tetragonal PbTiO₃ [P4mm], ε_[001] = -0.8%, uniaxial / PET-OMat-S (machine-learned potential) (remark: without LO-TO splitting) / maximum zone-center phonon frequency (no LO-TO splitting) 751 cm⁻¹; vs measured: unstrained PbTiO3 (tetragonal perovskite, P4mm): highest zone-centre phonon = 626.8 cm⁻¹ (ceramic, 300 K, unpolarised Raman)